{"compound": "Si6C5Ge", "space_group": "P3m1", "method": "r2SCAN+rVV10", "lattice constant a [Å]": 3.045, "lattice constant c [Å]": 18.47, "density [g/cm³]": 3.373, "mean distance to the nearest neighbour [Å]": 1.924}
{"compound": "Pt3SSe5", "space_group": "R3", "system": "-3% biaxial strain in the (0001) plane", "method": "PBE+D3(BJ)", "lattice constant a [Å]": 6.280, "lattice constant c [Å]": 15.18, "density [g/cm³]": 9.724, "mean distance to the nearest neighbour [Å]": 2.452, "shortest distance from Pt to its first shell of neighbours [Å]": 2.395, "longest distance from Pt to its first shell of neighbours [Å]": 2.507}
{"compound": "Cs2SiCl2F4", "space_group": "I4/mmm", "system": "+0.5% biaxial strain in the (110) plane", "method": "DFT (r2SCAN)", "lattice constant a [Å]": 6.948, "lattice constant c [Å]": 8.428, "density [g/cm³]": 3.598, "mean distance to the nearest neighbour [Å]": 2.178, "shortest distance from Si to its first shell of neighbours [Å]": 1.684, "longest distance from Si to its first shell of neighbours [Å]": 1.686}
{"compound": "macedonite (lead titanium oxide)", "system": "+0.8% uniaxial strain along [110]", "method": "DFT-PBEsol", "lattice constant a [Å]": 3.893, "lattice constant c [Å]": 4.139, "density [g/cm³]": 8.021, "mean distance to the nearest neighbour [Å]": 2.004, "shortest distance from O to its first shell of neighbours [Å]": 1.780, "longest distance from O to its first shell of neighbours [Å]": 1.973, "expt.": "unstrained PbTiO3 (P4mm): density = 7.9 g/cm³ (single crystal); unstrained PbTiO3 (tetragonal perovskite, P4mm): a = 3.899, c = 4.153 Å"}
{"compound": "wolframite-type scandium orthotantalate", "system": "-0.8% biaxial strain in the (100) plane", "method": "DFT-PBEsol", "lattice constant a [Å]": 4.839, "lattice constant b [Å]": 5.626, "lattice constant c [Å]": 5.056, "density [g/cm³]": 6.997, "mean distance to the nearest neighbour [Å]": 1.951, "shortest distance from O to its first shell of neighbours [Å]": 1.895}
{"compound": "RuCoSi4", "space_group": "No. 166", "system": "at 8 GPa", "method": "DFT-PBEsol", "lattice constant a [Å]": 3.691, "lattice constant c [Å]": 19.97, "density [g/cm³]": 5.759, "mean distance to the nearest neighbour [Å]": 2.272, "shortest distance from Ru to its first shell of neighbours [Å]": 2.401, "longest distance from Ru to its first shell of neighbours [Å]": 2.507}
{"compound": "TiNiCu", "space_group": "No. 107", "method": "DFT (LDA)", "lattice constant a [Å]": 3.063, "lattice constant c [Å]": 7.722, "density [g/cm³]": 7.800, "mean distance to the nearest neighbour [Å]": 2.493, "shortest distance from Cu to its first shell of neighbours [Å]": 2.509, "longest distance from Cu to its first shell of neighbours [Å]": 2.572}
{"compound": "Ba2VPtO6", "space_group": "Fm-3m", "method": "PBE+U", "lattice constant a [Å]": 8.091}
{"compound": "AuGaTe2", "space_group": "P3m1", "system": "-2% biaxial strain in the (0001) plane", "method": "DFT (LDA)", "lattice constant a [Å]": 4.304, "lattice constant c [Å]": 7.183, "density [g/cm³]": 7.520, "mean distance to the nearest neighbour [Å]": 2.617, "shortest distance from Te to its first shell of neighbours [Å]": 2.576, "longest distance from Te to its first shell of neighbours [Å]": 2.712}
{"compound": "tetragonal Ba-122", "system": "+2% biaxial strain in the (001) plane", "method": "DFT-PBEsol", "lattice constant a [Å]": 3.987, "lattice constant c [Å]": 12.01, "density [g/cm³]": 6.938, "mean distance to the nearest neighbour [Å]": 2.516, "shortest distance from As to its first shell of neighbours [Å]": 2.302, "longest distance from As to its first shell of neighbours [Å]": 2.302, "expt.": "unstrained BaFe2As2 (I4/mmm): a = 3.963, c = 13.022 Å (powder XRD)"}
{"compound": "Ta2SbAsO10", "space_group": "Pm", "system": "at 10 GPa", "method": "DFT-PBE", "lattice constant a [Å]": 3.799, "lattice constant b [Å]": 3.736, "lattice constant c [Å]": 12.70, "density [g/cm³]": 6.618, "mean distance to the nearest neighbour [Å]": 1.860, "mean distance from the Sb site to its 6 nearest neighbours [Å]": 1.961}
{"compound": "BaMn4Sb12", "space_group": "No. 204", "method": "DFT-PBE", "lattice constant a [Å]": 9.388}
{"compound": "HfZrTi2O8", "space_group": "No. 21", "system": "-0.75% biaxial strain in the (001) plane", "method": "DFT-PBEsol", "lattice constant a [Å]": 5.450, "lattice constant b [Å]": 10.01, "lattice constant c [Å]": 5.540, "density [g/cm³]": 5.422, "mean distance to the nearest neighbour [Å]": 1.975, "shortest distance from Ti to its first shell of neighbours [Å]": 1.960}
{"compound": "niobium disulphide (NbS2)", "system": "two-dimensional (2D) nanosheet", "method": "DFT-PBEsol", "lattice constant a [Å]": 3.303, "mean distance to the nearest neighbour [Å]": 2.462, "height between the outermost atoms [Å]": 3.114}
{"compound": "MnFeCo3Ni3", "space_group": "No. 166", "method": "DFT-PBEsol", "lattice constant a [Å]": 4.921, "lattice constant c [Å]": 12.17, "density [g/cm³]": 9.049, "mean distance to the nearest neighbour [Å]": 2.460}
{"compound": "WSTe", "space_group": "No. 187", "system": "-1.2% biaxial strain in the (0001) plane", "method": "PBE+D3(BJ)", "lattice constant a [Å]": 3.271, "lattice constant c [Å]": 13.03, "density [g/cm³]": 9.447, "mean distance to the nearest neighbour [Å]": 2.565, "shortest distance from Te to its first shell of neighbours [Å]": 2.697, "longest distance from Te to its first shell of neighbours [Å]": 2.697}